First-principles data

Within r2SCAN, WMoSi3C5 [R3m, No. 160] is found to have a cell parameter a of 6.195 Å and a cell length c of 41.02 Å.

Within r2SCAN, vanadium substituting for Hf in HfCrSi [Pnma, No. 62] (1 in 8) is found to have a cell parameter a of 6.658 Å, a unit-cell parameter b of 3.389 Å, a cell length c of 7.797 Å, a mean distance between the dopant and its 5 nearest neighbours of 2.586 Å and a relative change in volume per atom of -2.099 %.

Zr substituting for Hf in HfTa3C2 [P-3m1, No. 164] (1 in 6) was studied in r2SCAN, where its cell parameter a equals 6.297 Å, its cell length c equals 5.031 Å, its mean distance between the dopant and its 3 nearest neighbours equals 2.294 Å and its relative change in volume per atom equals 0.225 %.

Within r2SCAN, As substituting for P (site 2 of 3) in CuSi2P3 [Cc, No. 9] (1 in 18) is found to have a cell parameter a of 6.398 Å, a unit-cell parameter b of 11.13 Å, a cell length c of 6.404 Å, a mean distance between the dopant and its 4 nearest neighbours of 2.368 Å and a relative change in volume per atom of 0.755 %.

Co substituting for Fe in Fe2TlSe2 [I4/mmm, No. 139] (1 in 10) was studied in r2SCAN (remark: doubtful: the cells may differ in a second way, such as a distortion that only some of them made, so their differences needn't come from the stated change), where its cell parameter a equals 3.836 Å, its cell length c equals 14.79 Å, its mean distance between the dopant and its 8 nearest neighbours equals 2.665 Å and its relative change in volume per atom equals 0.495 %.

Within PBEsol, Cd substituting for Sn in full-Heusler MnCo2Sn (25% Cd) is found to have a cell parameter a of 5.885 Å, a mean distance between the dopant and its 8 nearest neighbours of 2.575 Å and a relative change in volume per atom of -0.794 %.

Within HSE06, ZrSnO4 [C2/c, No. 15] is found to have a cell parameter a of 6.831 Å, a unit-cell parameter b of 10.58 Å, a cell length c of 5.046 Å, a mass per unit volume of 6.670 g/cm^3, an average nearest-neighbour interatomic distance of 2.021 Å and a conventional unit-cell parameter β of 131.6 deg.

Within r2SCAN, Ta substituting for V in Sr2VN3 [C2/c] (1 in 4) is found to have a cell parameter a of 5.777 Å, a unit-cell parameter b of 11.06 Å, a cell length c of 12.37 Å, a mean distance between the dopant and its 4 nearest neighbours of 1.931 Å and a relative change in volume per atom of 2.547 %.

Mn2Fe [C2/c, No. 15] was studied in r2SCAN, where its cell parameter a equals 7.389 Å, its unit-cell parameter b equals 4.234 Å, its cell length c equals 4.632 Å, its mass per unit volume equals 8.973 g/cm^3, its average nearest-neighbour interatomic distance equals 2.356 Å and its conventional unit-cell parameter β equals 122.2 deg.

Within r2SCAN, Hf substituting for Y in Y2CuSe [R-3m, No. 166] (1 in 14) is found to have a cell parameter a of 3.895 Å, a cell length c of 21.29 Å, a mean distance between the dopant and its 6 nearest neighbours of 2.628 Å and a relative change in volume per atom of -2.050 %.

Within PBEsol, MnCo3Al4 [P4/mmm] is found to have a cell parameter a of 2.819 Å, a cell length c of 11.63 Å, a mass per unit volume of 6.103 g/cm^3, an average nearest-neighbour interatomic distance of 2.455 Å and a mean separation ⟨d⟩ between cobalt and its 8 closest neighbors of 2.443 Å.

Cd substituting for Bi in USbBi [P4/nmm, No. 129] (1 in 8) was studied in PBEsol, where its cell parameter a equals 4.336 Å, its cell length c equals 8.606 Å, its mean distance between the dopant and its 12 nearest neighbours equals 3.363 Å and its relative change in volume per atom equals -1.105 %.

Within r2SCAN, Na substituting for Mg in CaTi2O4-type MgAl2O4 (1 in 6) is found to have a cell parameter a of 2.768 Å, a unit-cell parameter b of 9.211 Å, a cell length c of 9.453 Å, a mean distance between the dopant and its 6 nearest neighbours of 2.232 Å and a relative change in volume per atom of 1.038 %.

Within r2SCAN, Al substituting for Ga (next to 2 As and 2 Sb) in ordered GaAs0.25Sb0.75 [P-4m2, No. 115] (1 in 16) is found to have a cell parameter a of 4.263 Å, a cell length c of 12.01 Å, a mean distance between the dopant and its 4 nearest neighbours of 2.583 Å and a relative change in volume per atom of 0.077 %.

Within r2SCAN, Fe substituting for Cu (site 2 of 4) in Pt2Cu3 [P4/mmm, No. 123] (16.7% Fe) is found to have a cell parameter a of 2.771 Å, a cell length c of 17.11 Å, a mean distance between the dopant and its 12 nearest neighbours of 2.689 Å and a relative change in volume per atom of 0.673 %.

CsBeCl3 [C2/m, No. 12] was studied in HSE06, where its cell parameter a equals 11.63 Å, its unit-cell parameter b equals 9.047 Å and its cell length c equals 5.739 Å.

ordered Cd0.5Zn0.5S0.5Se0.5 [Pmn2_1, No. 31] was studied in r2SCAN, where its cell parameter a equals 4.072 Å, its unit-cell parameter b equals 7.066 Å and its cell length c equals 6.668 Å.

Within PBEsol, MgCeNi4 [F-43m, No. 216] is found to have a cell parameter a of 6.926 Å.

B substituting for C (next to 2 W) in YWC2 [Pnma] (1 in 16) was studied in r2SCAN, where its cell parameter a equals 5.716 Å, its unit-cell parameter b equals 3.397 Å, its cell length c equals 10.80 Å, its mean distance between the dopant and its 2 nearest neighbours equals 2.145 Å and its relative change in volume per atom equals 0.677 %.

Pd substituting for Li in NaLi2LaP2 [P-3m1, No. 164] (1 in 18) was studied in r2SCAN, where its cell parameter a equals 4.316 Å, its cell length c equals 7.136 Å and its relative change in volume per atom equals -0.061 %.

Within r2SCAN, Sr2Ag4ZnAl3 [P-4m2, No. 115] is found to have a cell parameter a of 4.477 Å and a cell length c of 10.97 Å.

W substituting for Nb in NiAs-type NbS (1 in 24) was studied in r2SCAN, where its cell parameter a equals 3.293 Å, its cell length c equals 6.621 Å, its mean distance between the dopant and its 6 nearest neighbours equals 2.497 Å and its relative change in volume per atom equals -0.389 %.

hexagonal LaBr3 [P6_3/m, No. 176] was studied in r2SCAN, where its cell parameter a equals 8.073 Å and its cell length c equals 4.513 Å. Measurements on it find a = 7.97, c = 4.51 Å (Y(OH)3 type).

Within r2SCAN, Ti8C3N2 [C2/m, No. 12] is found to have a cell parameter a of 10.48 Å, a unit-cell parameter b of 6.057 Å and a cell length c of 5.248 Å.

Within HSE06, Na2YTlBr6 [R3, No. 146] is found to have a cell parameter a of 7.571 Å and a cell length c of 20.77 Å.

Pt4PdNi5 [P4/mmm, No. 123] was studied in r2SCAN, where its cell parameter a equals 2.710 Å, its cell length c equals 17.80 Å, its mass per unit volume equals 14.99 g/cm^3, its average nearest-neighbour interatomic distance equals 2.612 Å and its shortest nearest-neighbor distance equals 2.604 Å.

Within PBEsol, a (001) thin film of Sc3Se (about 8 Å thick) is found to have a cell parameter a of 3.566 Å, a unit-cell parameter b of 10.88 Å, an average nearest-neighbour interatomic distance of 2.729 Å and an out-of-plane distance between the outermost atoms of 7.437 Å.

Within r2SCAN, rock-salt YSe [Fm-3m, No. 225] is found to have a cell parameter a of 5.760 Å. As measured, it has a = 5.75 Å (diffraction).

Within HSE06, BaAs2P [C2/m, No. 12] is found to have a cell parameter a of 11.86 Å, a unit-cell parameter b of 7.987 Å, a cell length c of 4.965 Å, a mass per unit volume of 4.896 g/cm^3, an average nearest-neighbour interatomic distance of 2.531 Å and a conventional unit-cell parameter β of 113.3 deg.

Mn substituting for Co (next to 8 Co and 4 Cu) in Co5NiCu2 [Pmm2, No. 25] (1 in 20) was studied in PBEsol, where its cell parameter a equals 2.475 Å, its unit-cell parameter b equals 8.100 Å, its cell length c equals 4.260 Å, its mean distance between the dopant and its 12 nearest neighbours equals 2.478 Å and its relative change in volume per atom equals 0.564 %.

Within PBEsol, Mo substituting for vanadium in V3Cu [Pm-3n, No. 223] (1 in 24) is found to have a cell parameter a of 4.659 Å, a mean distance between the dopant and its 14 nearest neighbours of 2.725 Å and a relative change in volume per atom of 0.624 %.

C substituting for N (next to 1 Nb, 1 Ta and 4 Ti) in ordered TiTa0.5Nb0.5N2 [I4/mmm, No. 139] (1 in 20) was studied in r2SCAN, where its cell parameter a equals 4.337 Å, its cell length c equals 8.644 Å, its mean distance between the dopant and its 6 nearest neighbours equals 2.124 Å and its relative change in volume per atom equals 0.332 %.